DFT results

Crystal  Symmetry  Case  Functional  Result  lab value
zinc-blende GaSb  F-43m  -  HSEsol  calculated band gap 0.89 eV  band gap 0.7 eV (zincblende, 300 K)
CaZn2P2  P-3m1  -  r2SCAN's bands fitted to HSE06's (with spin-orbit coupling)  band gap of the bands used, in HSE06 with spin-orbit coupling 1.49 eV  -
RbCaSb  P4/nmm, #129  -  G0W0 with spin-orbit coupling  calculated band gap 2.67 eV  -
LaSbS3  Pnma, #62  -  r²SCAN  electronic permittivity 8.57  -
Sr3Ga2As4  C2/c, #15  temperature: 600, carriers: holes, doping: 19  AMSET, without screening, in r2SCAN with spin-orbit coupling  mobility of holes at 600 K by AMSET 28 cm²/(V s); Seebeck coefficient with 10¹⁹ holes per cm³ at 600 K by AMSET 268 μV/K; peak power factor with holes at 600 K by AMSET 3.9 μW/(cm K²)  -
FeZn  P4/mmm, #123  transition: Curie  r2SCAN fit to orders  mean-field Curie temperature by the fit to orders 2196 K; Curie-Weiss temperature by the fit to orders 2196 K; magnon bandwidth by the fit to orders 912 meV; spin-wave stiffness by the fit to orders 360 meV Å²  -
CuCd2GaTe4  I-42m, #121  -  HSE06  birefringence at 248 nm on HSE06's bands 0.103; refractive index at 248 nm on HSE06's bands 2.95  -
RbLiTiF6  P312, #149  -  TASK  calculated excess of the least direct gap over the band gap in TASK 0.00 eV  -